DFT results

formula & symmetry & system & method & theoretical E_g [eV] & observed \\
\hline
zinc-blende SiGe & F-43m & - & HSE03+SOC & 0.90 & Si0.5Ge0.5 (alloy, amorphous): optical gap = 1.45 eV (film, hydrogenated a-Si,Ge:H, about 50 at.% Ge, glow discharge, Tauc plot) \\
cubic perovskite BaZrO3 & - & -2.25% biaxial strain in the (001) plane & HSE06@PBE & 4.96 & unstrained BaZrO3 (cubic perovskite, Pm-3m): band gap = 5.3 eV \\
Pb2ZnN2 & #139 & - & DFT-LDA & 0.00 & - \\
α-NaOH & - & - & GLLB-SC & 6.88 & - \\
Li2TaNbSe6 & #83 & - & DFT (PBE) & 0.00 & - \\
Hf7CN6 & R-3m & +2% biaxial strain in the (0001) plane, other dimensions held & DFT (r2SCAN) & 0.00 & - \\
B1 HfN & - & -0.8% biaxial strain in the (001) plane & DFT (PBE) & 0.00 & unstrained HfN (Fm-3m): band gap = 0 eV (a metal, no gap) \\
Sn2P & #141 & +2.25% biaxial strain in the (001) plane, other dimensions held & RPBE & 0.00 & - \\
rock salt SrS & - & +2.4% biaxial strain in the (110) plane & DFT (PBE) & 2.47 & unstrained SrS (Fm-3m): band gap = 4.1 eV \\
HgSO4 & #216 & at 8 GPa & DFT (PBEsol) & 2.37 & HgSO4 (Pmn21) at ambient pressure: band gap = 4.13 eV (298 K, UV-Vis-NIR transmittance) \\
RhO2 & - & nanosheet, +2% biaxial strain in its plane & DFT (PBEsol) & 0.00 & - \\
WC-type MoN & - & +2.4% biaxial strain in the (0001) plane & DFT-LDA & 0.00 & unstrained MoN (hexagonal, ordered, P63mc): band gap = 0 eV (a metal, no gap) \\
CaCdSn2 & Amm2 & - & DFT (PBEsol) & 0.00 & - \\
In4O4SeS & P-6m2 & - & DFT (r2SCAN) & 0.00 & - \\
WNbCN & #123 & on the lattice of TiNbCN & DFT-LDA & 0.00 & - \\
Ba2AuInCl8 & P4mm & - & PBE+D4 & 0.00 & - \\